Computed values

At the r2SCAN meta-GGA level, Pd8Ga2Te (palladium gallium telluride) in P4/mmm shows a formation energy of -0.45 eV/atom.
According to r2SCAN meta-GGA, Mg16Cr7N24S in Pm has a density of 3.34 g/cm³, an energy above competing phases of 61 meV/atom and a cohesive energy of 4.35 eV/atom.
According to r2SCAN meta-GGA, the La-Ni-Ru compound La4Ni2Ru in I-42d has a shear modulus of 11 GPa and a Young's modulus of 30 GPa.
According to r2SCAN meta-GGA, Cu2SiSe3 in Cc has a density of 5.26 g/cm³, an energy above competing phases of 18 meV/atom and a cohesive energy of 3.70 eV/atom. In the lab, Cu2SiSe3 (Cc) shows a density of 5.15 g/cm³ (β, monoclinic).
At the r2SCAN meta-GGA level, Cs2In4O7 (cesium indium oxide) in P-31m shows a bulk modulus of 104 GPa.
At the HSE06 hybrid DFT level, Cd5Te4Se in P3m1 shows a calculated least direct gap of 1.17 eV and a calculated band gap with spin-orbit coupling of 0.87 eV. When Cd5Te4Se (alloy, F-43m) is measured, the band gap is 1.43 eV (photoluminescence).
At the r2SCAN+rVV10 level, Zn2BeO3 (zinc beryllium oxide) in Imm2 shows a density of 5.27 g/cm³, an energy above competing phases of 59 meV/atom and a cohesive energy of 4.67 eV/atom.
According to r2SCAN meta-GGA, HfFe4P2 in P42/mnm has a formation energy of -0.57 eV/atom.
At the DFT-LDA level, the Zr-Sn compound Zr5Sn3 in P63/mcm shows a magnetic moment of 0.00 μB/atom.
At the r2SCAN meta-GGA level, the (011) surface of Aurivillius-phase SrBi2Ta2O9 in Cmc21 shows a surface energy of 1.09 J/m2.
At the r2SCAN (on a learned potential's structures, which DFT didn't relax again where its forces were small, with any size correction from that potential's own relaxations) level, Ca2HfO4 (calcium hafnium oxide) in Pbam (ion: Cu, by: interstitial, directions: 1) (remark: here with no correction for the supercell's size) shows a migration barrier for interstitial Cu along the easiest path of 0.439 eV.
At the r2SCAN meta-GGA level, orthorhombic MnCoSi in Pnma shows a formation energy of -0.46 eV/atom.
According to r2SCAN meta-GGA, ZnTi15N16 (zinc titanium nitride) in Im-3m has a density of 5.50 g/cm³, an energy above competing phases of 28 meV/atom, a cohesive energy of 6.45 eV/atom and a states at Fermi level of 0.39 per eV per atom.
According to r2SCAN meta-GGA, a dilute Bi dopant in V4SiC2 in Cmcm has a heat of solution of Bi of 2.51 eV, a heat of solution of Bi at saturation of 2.51 eV and a change of volume by one atom of Bi of 11.9 Å³.
According to r2SCAN meta-GGA, Mg8Hg3ZrS12 (magnesium mercury zirconium sulfide) in P1 has a volume of 24.1 Å³/atom.
At the r2SCAN+U level, CrSnSbO6 in P42nm shows a formation energy of -1.99 eV/atom.
At the r2SCAN meta-GGA level, the (105) surface of NiAl2 in I4/mmm (no spin) shows a surface energy of 1.77 J/m2.
According to r2SCAN meta-GGA, MnVO4 (manganese vanadium oxide) in Imma has a magnetic moment of 0.00 μB/atom.
At the DFT (PBEsol) level, the Ba-Ag-In compound Ba2Ag3In in Cm shows a magnetic moment of 0.00 μB/atom.
According to the study of adsorption in HSE06+D4 (starting from r2SCAN's structures), a (0 0 1) slab of Sn5Se7 (tin selenide) in P21/m (slab: large) has an adsorption energy of CO by HSE06+D4 of -0.05 eV.
According to r2SCANh, Ga7Al8BAs8P8 in P1 has a formation energy of -0.54 eV/atom.
At the r2SCAN meta-GGA level, Co3Ge2Si in P1 shows a volume of 11.5 Å³/atom.
At the r2SCAN+U level, Na2Ni3O5 in P-1 shows a volume of 9.8 Å³/atom.
At the r2SCAN meta-GGA level, the Y-Nb-Ru compound YNbRu2 in P4/mmm shows a density of 9.04 g/cm³, an energy above competing phases of -12 meV/atom, a cohesive energy of 6.16 eV/atom and a states at Fermi level of 0.41 per eV per atom.